First-principles data

We ran HSE06 hybrid DFT on Li2GeTe3 in Imm2 and found that its electron effective mass m* is 0.28 mₑ. When NaBiTe2 in R3m is calculated with DFT (PBEsol) (remark: doubtful: two programs disagree under PBEsol), the c-axis component of the lattice thermal conductivity tensor at 300 K is 0.753 W/(m·K). Measurements on NaBiTe2 (alloy, Fm-3m) find a thermal conductivity of 0.64 W/(m K) (300 K). We ran HSE06 hybrid DFT on tetragonal PdCuPO in P4/nmm and found that its E_form is -0.17 eV/atom. We ran TPSS on rhombohedral BaPdO3 in R-3 and found that its calculated electronic band gap is 0.90 eV. We ran WC on Sr2NiO2F2 in I4/mmm and found that its magnetic moment is 0.11 μ_B/atom. We ran N12-SX on tetragonal Pb4CdS5 in I4/m and found that its calculated Eg^dir is 1.667 eV. We ran DFT (PBEsol) on monoclinic Ba2Ga2O5 in C2/m and found that its electron effective mass m* is 0.34 mₑ. We ran PBEsol+D3(BJ) on orthorhombic ordered Ga0.25Al0.75P0.25As0.75 in Amm2 (+3% biaxial strain in the (001) plane) and found that its volume is 22.3 A^3/atom.